DFT results

We ran MACE-MPA-0+D3(BJ) (machine-learned potential) on S [P21/c] and found that its volume per atom is 26.2 Å3/atom. As measured, S (Fddd) has a volume of 25.32 Å³/atom (diffraction).

When NaBa2O6At [Fm-3m, cubic] (-1.2% axial strain in the [001] direction) is calculated with r2SCAN, the volume per atom is 15.2 Å3/atom.

When CaLaCo2Si4 [Amm2, orthorhombic] is calculated with r2SCAN, the volume per atom is 17.3 Å3/atom.

When Nb3VCo2Si4 [C2, monoclinic] is calculated with r2SCAN, the volume per atom is 13.7 Å3/atom.

We ran PBEsol on Hf5Zn4Al [P4/mmm, tetragonal] and found that its volume per atom is 17.5 Å3/atom.

When LaAu2PdGa2 [P-3m1, trigonal] is calculated with PET-OMat-S (machine-learned potential), the volume per atom is 20.2 Å3/atom.

When Ca4Zn2N2BiSb [P4/mmm, tetragonal] is calculated with PBEsol, the volume per atom is 19.9 Å3/atom.

When Cs2CuAuCl2Br4 [I4/mmm] (-1% uniaxial strain along [100]) is calculated with PBEsol, the volume per atom is 30.1 Å3/atom.

When Ca4ZnSn2 [R-3m, rhombohedral] is calculated with PBEsol, the volume per atom is 29.6 Å3/atom.

We ran r2SCAN on Cs3RbSe2 [Ibam] and found that its volume per atom is 48.4 Å3/atom.

We ran MACE-MPA-0 (machine-learned potential) on TiNbSi4 [C2/m, monoclinic] (-1.5% biaxial strain parallel to (001)) and found that its volume per atom is 14.4 Å3/atom.

We ran PBEsol on Ti5Zn3 [Cmmm] and found that its volume per atom is 15.3 Å3/atom.

We ran PET-MAD-S 1.6 (machine-learned potential) on Sr3Hg2P4 [C2/m, monoclinic] and found that its volume per atom is 24.7 Å3/atom.

We ran PET-OMat-S (machine-learned potential) on LiIBr2 [R-3m, rhombohedral] and found that its volume per atom is 32.5 Å3/atom.

When VTiTaGe3 [Imm2, orthorhombic] is calculated with PBEsol, the volume per atom is 16.6 Å3/atom.

We ran MACE-MPA-0+D3(BJ) (machine-learned potential) on ordered As2Te1.5S1.5 [Cm, monoclinic] (-1.2% biaxial strain parallel to (001)) and found that its volume per atom is 25.1 Å3/atom.

We ran PET-MAD-S 1.6+D3(BJ) (machine-learned potential) on Sc2H2ClBr3 [P3m1, trigonal] and found that its volume per atom is 18.5 Å3/atom.

We ran PBEsol on MnAl12 [Im-3, cubic] (-1.5% axial strain in the [111] direction) and found that its volume per atom is 15.6 Å3/atom.

We ran r2SCAN on CoPtNi4Si6 [Pmm2, orthorhombic] and found that its volume per atom is 11.8 Å3/atom.

When Pt2ZnGe2 [P-3m1, trigonal] (at a pressure of 2 GPa) is calculated with r2SCAN+D3(BJ), the volume per atom is 16.3 Å3/atom.

When CsY5S8 [C2/m, monoclinic] (-1.2% biaxial strain parallel to (001)) is calculated with r2SCAN, the volume per atom is 27.1 Å3/atom.

When C8H16N2O8S2 [P-1, triclinic] (-0.5% axial strain in the [001] direction) is calculated with r2SCAN+D3(BJ), the volume per atom is 8.8 Å3/atom. Experiment gives unstrained C8H16N2O8S2 (P-1) a volume of 9.32 Å³/atom (295 K, diffraction).

We ran rev-vdW-DF2 on ordered Ga2S0.5Se0.5Te2 [R3m, rhombohedral] and found that its volume per atom is 25.0 Å3/atom.

We ran r2SCAN on CoIn3 [P42/mnm] and found that its volume per atom is 20.5 Å3/atom. In experiments on CoIn3 (P42/mnm), the volume is 20.70 Å³/atom (diffraction).